Calculated properties

formula & symmetry & case & measured & method & volume [Å³ per atom] \\
\hline
NaLaTi2O6 & P4/mmm & - & - & GGA-PBEsol & 12 \\
TaSbO5 & I4mm & - & - & PET-OMat-S (machine-learned potential) & 19 \\
Sc2GaAl2Sb5 & Imm2 & - & - & GGA-PBEsol & 31 \\
A15 Mo3Ga & Pm-3n & - & volume = 15.06 Å³/atom (40 K, diffraction) & MACE-MPA-0 (machine-learned potential) & 15 \\
In2GeSiO7 & Cm & under biaxial strain of +2% in the (001) plane & - & GGA-PBEsol & 13 \\
MgNi4S6 & R-3 & - & - & PET-OMAD-S (machine-learned potential) & 14 \\
ScGe2NbO8 & I-4 & -1% uniaxial strain along [001] & - & GGA-PBEsol & 10 \\
CaSO4 & Pmn21 & - & CaSO4 (Cmcm): volume = 12.63 Å³/atom (diffraction) & SevenNet-l3i5 (machine-learned potential) & 14 \\